Task: estimate the PET-OMAD-S (machine-learned potential) result for BeSiSb2 [I-42d].
Answer: V/N 24.1 A^3/atom

Task: estimate the rVV10 result for Ca4BiTe2Br [I4/mmm].
Answer: V/N 32.6 A^3/atom

Task: estimate the PET-OMAD-S (machine-learned potential) result for Al3In2N5 [R-3m] (+2% axial strain in the [11-20] direction).
Answer: V/N 10.1 A^3/atom

Q: What does HSE03 give for Ba2As [I4/mmm] (-1.5% (100) biaxial strain)?
A: The V/N is 37.4 A^3/atom.
Experimentally, unstrained Ba2As (I4/mmm) has a volume of 38.07 Å³/atom (diffraction).

Task: estimate the HSE06 hybrid DFT result for Mg2SnGeN4 [Pmn21] (-0.5% uniaxial strain along [100]).
Answer: V/N 12.6 A^3/atom

Q: What does MACE-MPA-0 (machine-learned potential) give for orthorhombic perovskite NbKO3 (-1.2% (001) biaxial strain)?
A: The V/N is 13.5 A^3/atom.
As measured, unstrained NbKO3 (Amm2) has a volume of 12.94 Å³/atom (diffraction).

Task: estimate the DFT-LDA result for PbB2Se4 [I422].
Answer: V/N 20.8 A^3/atom

Task: estimate the r2SCAN meta-GGA result for CsRb2Ir3Se6 [Cm].
Answer: V/N 24.7 A^3/atom